Simulation summary

[DFT (r2SCAN)] Zn2Ga2O5 (space group P63/mmc), (10-10) surface: surface energy = 0.98 J/m2
[derived from HSE06, and from the study of self-trapping (r2SCAN+rVV10, with the carrier's self-interaction removed), with any spin-orbit correction] TlBaCaY(C₂O₄)₄·8H₂O (space group I-4, #82): computed band gap, with any spin-orbit shift, less the depth of the self-trapped hole's level = 1.85 eV
[an optimally tuned hybrid (PBE-based, with a spin-orbit correction)] Zn3GeAs2S2 (space group P-4m2): computed excess of the least direct gap over the band gap, by the optimally tuned hybrid = 0.00 eV
[DFT (r2SCAN)] CaGa₂O₄ (space group P2₁/m, #11): net magnetic moment = 0.00 μB/atom
[r2SCAN+rVV10] ThHf2N4 (space group Pnma): density = 11.67 g/cm³, energy above competing phases = 30 meV/atom, cohesive energy = 7.51 eV/atom
[HSE06 with spin-orbit coupling where it matters, averaged at 300 K, over all directions] Al₃In₅Te₁₂ (space group P1, #1), carriers: holes: mean hole mass in HSE06 = 0.52 mₑ
[DFT (r2SCAN)] C49 Si₂Ti (131) surface (space group Cmcm, #63) (remark: on (131), with the saddle 0.03 eV below the gas): barrier to splitting gaseous H2 in r2SCAN = 0 eV
[r2SCAN+D4] CuHf4Ge4Se12 (space group R3m): net magnetic moment = 0.00 μB/atom
[DFT (r2SCAN)] P₃ReSi₃ (space group Pm, #6): volume = 19.0 Å³/atom
[DFT (r2SCAN)] alpha-quartz-type AsGaO₄: bulk modulus = 38 GPa
[DFT (r2SCAN)] LaPd₅ (20-21) surface (space group P6/mmm, #191): work function = 4.07 eV
[LDA against the same mixture relaxed again] Zr21Si6C6N22 (space group P-3m1), compare: mixture: energy in LDA above the mixture of its competing phases = 13 meV per atom
[DFT (r2SCAN)] Ag₃BiCu₃O₈ (space group C2/m, #12): density = 6.27 g/cm³, energy above competing phases = 90 meV/atom, cohesive energy = 3.56 eV/atom, states at Fermi level = 0.42 per eV per atom
[DFT (r2SCAN)] AlCoO₃ (space group R3c, #161): volume = 8.5 Å³/atom
[DFT (r2SCAN)] BHf₂KTe₂ (space group P-3m1, #164): net magnetic moment = 0.00 μB/atom
[r2SCAN+rVV10] CaLaSi₂Te₆ (space group R3, #146): formation energy = -0.78 eV/atom
[DFT (r2SCAN)] ZnBeGe2N4 (space group I-4): shear modulus = 124 GPa, Young's modulus = 308 GPa
[DFT (r2SCAN)] Bi₄Mo₈RbW₁₈ (space group P4/mmm, #123): density = 14.13 g/cm³, energy above competing phases = 75 meV/atom, cohesive energy = 6.36 eV/atom, states at Fermi level = 0.36 per eV per atom
[optB86b-vdW] F₂Ga₃O₆Sb (space group Cmmm, #65): net magnetic moment = 0.00 μB/atom
[r2SCAN+rVV10] Al₂STe₂ (110) surface (space group Cc, #9) (remark: may be polar): surface energy = 0.59 J/m2
[a hybrid's calculation of manganese's light (HSE06 ΔSCF on r2SCAN+U's structure, scaled to measurement)] spinel Lu₂MgS₄: energy of Mn²⁺'s emission = 2.31 eV
[DFT (r2SCAN)] AlBaGe (10-11) surface (space group P-6m2, #187): adsorption energy of whole NH3 in r2SCAN = -0.67 eV
[r2SCAN+U] IrLiNi₁₆O₁₈ (space group P312, #149): formation energy = -1.22 eV/atom
[r2SCAN+rVV10] AcClS (space group Pnma, #62): net magnetic moment = 0.00 μB/atom